DFT results

compound, space group, theory, volume [Å³ per atom], experimental value
Lu2NS, P63/mmc, r2SCAN, 16, -
Hg3BeTe4, I-42m, r²SCAN+rVV10, 31, -
alpha-LiNH2, -, r²SCAN+D4, 8, volume = 8.13 Å³/atom (diffraction)
Mn2Al, I4/mmm, r²SCAN+rVV10, 13, -
orthorhombic Bi2SiO5, Cmc2_1, HSE06, 14, -
CrTi4N5, I4/m, r2SCAN, 9, -
Mg2ScCr3S8, R-3m, r2SCAN, 20, -
FeIrO4, Cmmm, r²SCAN+U, 11, -
Li2ZrTeO6, R3, r2SCAN, 11, volume = 10.70 Å³/atom (diffraction)
Mo9Se11, P6_3/m, r2SCAN, 24, "volume = 23.29 Å³/atom (293 K, diffraction)"
SrY2O2, I4/mmm, r²SCAN+rVV10, 28, -
Y2Te4O11, C2/c, PBE0, 15, -
Bi3InS6, P21/m, r²SCAN+rVV10, 25, -
Ti2NbSn, P42/mmc, r2SCAN, 18, -
NdScGe, I4/mmm, r2SCAN, 25, -
NaSnS2, R-3m, r²SCAN+rVV10, 22, -